First-principles data

formula	space group	system	theory	remark	result	experiment
Li$_{2}$GeO$_{3}$	Cmc2$_{1}$, No. 36	-	optB86b-vdW	without LO-TO splitting	highest zone-center phonon 782 cm⁻¹	-
hexagonal MnAs	-	-	r²SCAN+rVV10	-	formation energy -0.46 eV per atom	formation enthalpy = -57.7 kJ/mol (NiAs type, 298 K)
red bronze KMo$_{3}$O$_{9}$	-	-	PBE0	-	lattice constant a 15.243 Å; lattice constant b 7.630 Å; lattice constant c 6.398 Å; cell angle β 92.72 degrees	-
Mo5Ge3	P63/mcm	-	r²SCAN	-	cohesive energy 4.97 eV per atom	-
δ′-LiAl$_{3}$	Pm-3m, No. 221	-	vdW-DF3-opt2	-	bulk modulus 64 GPa	-
lithium nitride (Li$_{3}$N)	P6/mmm, No. 191	-	r²SCAN+D3	-	lattice constant a 3.574 Å; lattice constant c 3.816 Å	a = 3.66, c = 3.88 Å (C32 type (approximately))
α-Hf	-	-	r²SCAN+D3	-	bulk modulus 113 GPa	bulk modulus = 109 GPa (hcp, polycrystal, 298 K)
zinc-blende BP	F-43m	-	PBE0	of the electrons alone, at long wavelengths	refractive index 2.87; birefringence 0.000	refractive index = 3.32 (at 488 nm, 298 K, Brewster angle)
galena (PbS)	Fm-3m	-	PBE+D3	without LO-TO splitting	highest zone-center phonon 73 cm⁻¹	highest zone-centre phonon = 65 cm⁻¹ (at 300 K)
HgCdSBr	Cmmm	-	optB88-vdW	-	volume 27.9 Å³ per atom	-
ytterbium chloride (YbCl$_{2}$)	Pbca, No. 61	-	r²SCAN0	-	computed least direct gap 4.42 eV	-
Ba2V2Te2O11	P21/m	on the r2SCAN structure	r²SCAN+DMFT at 600 K, paramagnetic	-	computed band gap 3.70 eV	-
InTe	Fm-3m	-	r²SCANh	the same as without the splitting, since it is a metal in r²SCANh	highest phonon at Γ with LO-TO splitting 80.9 cm⁻¹	-
cubic UO$_{2}$	-	-	r²SCAN0	-	isotropic shear modulus 95.8 GPa; isotropic Young's modulus 251 GPa; isotropic Poisson's ratio 0.310; elastic constant C11 411 GPa; elastic constant C12 125 GPa; elastic constant C13 125 GPa	shear modulus = 83 GPa (isotropic average of measured elastic constants), Young's modulus = 186 GPa (298 K), Poisson's ratio = 0.32, C11 = 396 GPa (cubic, single crystal, 298 K), C12 = 118.7 GPa (experiment of Fritz)
marcasite-type FeSe$_{2}$	-	-	r²SCAN+D4	-	magnetic moment 0.00 μB per atom	-
CrOCl	Pmmn	-	r²SCAN+rVV10	-	volume 15.7 Å³ per atom	-
Li2BeF4	R-3	-	LAK	-	lattice constant a 13.225 Å; lattice constant c 8.831 Å	a = 13.29, c = 8.91 Å (diffraction)
thallium mercury telluride (Tl$_{2}$Hg$_{3}$Te$_{4}$)	C2/c, No. 15	-	r²SCAN+rVV10, corrected for spin-orbit coupling	-	formation energy -0.22 eV per atom	-
potassium gallium tin selenide (KGaSnSe$_{4}$)	I222, No. 23	lattice parameters and atomic positions from r2SCAN+rVV10	G0W0 from HSE06	-	computed band gap 3.48 eV	KGaSnSe4 (γ, cubic, Pa-3): band gap = 2.1 eV
FeOCl	Pmmn, No. 59	using the Hubbard-U-corrected r2SCAN-rVV10 structure	PBEsol-1/2	-	computed least direct gap 1.29 eV	-
B1 ThC	-	-	vdW-DF-cx	-	volume 18.7 Å³ per atom	-
potassium copper gallium selenide (K$_{2}$CuGa$_{3}$Se$_{6}$)	C2/c, No. 15	-	BLYP	-	formation energy -0.85 eV per atom	-
Fe3Al2Si4	Cmcm	-	GGA-PBE	-	lattice constant a 3.654 Å; lattice constant b 12.221 Å; lattice constant c 10.078 Å	a = 3.669, b = 12.385, c = 10.147 Å (293 K, diffraction, on the paper's own axes)
CuV2S4	Fd-3m	-	r²SCANh	-	spin moment of Cu 0.13 μB; spin moment of V 1.64 μB	-